GFN1-xTB (tight binding) gives ordered Sn0.25Si0.75 (#156) (under uniaxial strain of +3.6% in the [1-100] direction) a cell volume per atom of 24.5 Å³/atom.

DFT-PBEsol predicts that Ta2AsP (Imm2) has a DOS near E_F (about ±0.2 eV) of 0.135 states/eV per atom, a G_Hill of 113.4 GPa, a Young's modulus (Voigt–Reuss–Hill average) of 287.3 GPa, a Poisson's ratio (Hill) of 0.267, a v_L (polycrystal) of 5.463 km/s and a polycrystalline shear wave velocity of 3.082 km/s.

PW91 gives baddeleyite-type O2Ti (#14) (at 7.5 GPa) a calculated min. direct gap of 2.313 eV. Measurements on O2Ti (anatase, I41/amd) at ambient pressure find a smallest direct gap of 3.98 eV (experiment quoted from earlier work).

DFT (LDA) gives InN3Y2 (#164) a G_Hill of 102.0 GPa, a Young's modulus (Voigt–Reuss–Hill average) of 258.7 GPa, a C11 of 350.1 GPa, a C12 of 115.1 GPa and a C13 of 102.6 GPa.

DFT (r2SCAN) gives ordered Mg0.25Zn0.75S (#6) a hole effective mass (harmonic mean over directions) of 0.508 m_0.

r2SCAN+D3(BJ) gives ordered Hf0.75Zr0.25Se2 (#12) (remark: doubtful) an electron band mass of 0.48 m_0.

DFT-PBEsol gives Ti4Si3Ge (Cmmm) (+2.4% shear strain between [010] and [001]) a DOS near E_F (about ±0.2 eV) of 0.556 states/eV per atom, a ΔE vs. the undeformed cell of -0.093 meV per atom and a tangential stress of -0.034 GPa.

DFT (r2SCAN) predicts that W2IrPt (Pmm2) (-2.25% biaxial strain in the (100) plane, other dimensions held) has an average nearest-neighbor distance of 2.695 angstrom, a minimum distance from Pt to its nearest neighbors of 2.696 angstrom and a longest Pt bond length in the first coordination shell of 2.770 angstrom.

PET-MAD-S 1.6 (machine-learned potential) gives HfN3Nb2 (#12) a cell volume per atom of 11.1 Å³/atom.

PET-OMAD-S (machine-learned potential) gives vacancy-ordered double perovskite Cl6Cs2Pd (keeping the Cs2PdBr6 lattice) (remark: without LO-TO splitting) a maximum zone-center phonon frequency (no LO-TO splitting) of 332 cm⁻¹. Measurements on unstrained Cl6Cs2Pd (Fm-3m) find a highest zone-centre phonon of 338 cm⁻¹ (powder, far-infrared ATR peak).

DFT (r2SCAN) predicts that ordered Ta0.25Nb0.75P (#5) ([100] axis strained by +2%, remaining dimensions unchanged) has a calculated band gap E_g of 0.00 eV.

DFT-PBE predicts that Ba2O6SnZr (#123) (P4/mmm configuration, 33% heteroatomic pairs) has an energy relative to the ordered Fm-3m structure of 15.89 meV per atom.